DFT results

1. NaInO<sub>2</sub> (R-3m): HSE06 computed least direct gap 3.67 eV, computed band gap with spin-orbit coupling 3.59 eV [measured: band gap = 3.9 eV (rhombohedral delafossite, powder, diffuse reflectance spectroscopy)]
2. MgAu2F8 (C2/m): HSE06 computed least direct gap 3.76 eV, computed band gap with spin-orbit coupling 3.63 eV, computed least direct gap with spin-orbit coupling 3.69 eV
3. RbHg<sub>2</sub>F<sub>5</sub> (Cmcm): HSE06 computed least direct gap 3.20 eV, computed band gap with spin-orbit coupling 2.97 eV, computed least direct gap with spin-orbit coupling 3.10 eV
4. Tl<sub>2</sub>InAlSe<sub>4</sub> (C2): HSE06 computed least direct gap 2.71 eV, computed band gap with spin-orbit coupling 2.17 eV, computed least direct gap with spin-orbit coupling 2.43 eV
5. Tl3HoSb2Se6 (C2/m): HSE06 (remark: 4f levels left out) computed least direct gap 1.28 eV, computed band gap with spin-orbit coupling 0.91 eV, computed least direct gap with spin-orbit coupling 1.13 eV
6. Na3MnTi2Se6 (P-1): HSE06 computed least direct gap 1.25 eV
7. C12H21NO4 (P1): HSE06 computed least direct gap 6.46 eV, computed band gap with spin-orbit coupling 6.41 eV
8. CaB<sub>6</sub>O<sub>10</sub> (P2<sub>1</sub>/c): HSE06 computed least direct gap 7.70 eV, computed band gap with spin-orbit coupling 7.69 eV
9. C<sub>12</sub>H<sub>14</sub>Cl<sub>4</sub>CuF<sub>2</sub>N<sub>2</sub> (P2<sub>1</sub>/c): HSE06 computed least direct gap 3.27 eV
10. Rb3In(OH)6 (R-3c): HSE06 computed least direct gap 5.02 eV, computed band gap with spin-orbit coupling 4.86 eV
11. ZrO2 (Pnma): HSE06 computed least direct gap 5.46 eV, computed band gap with spin-orbit coupling 5.10 eV [measured: ZrO2 (monoclinic, P21/c): smallest direct gap = 5.3 eV (electron energy loss spectroscopy); ZrO2 (phase not stated): band gap = 5.8 eV]
12. SmUO<sub>4</sub> (R-3m): HSE06 (remark: 4f levels left out) computed least direct gap 2.89 eV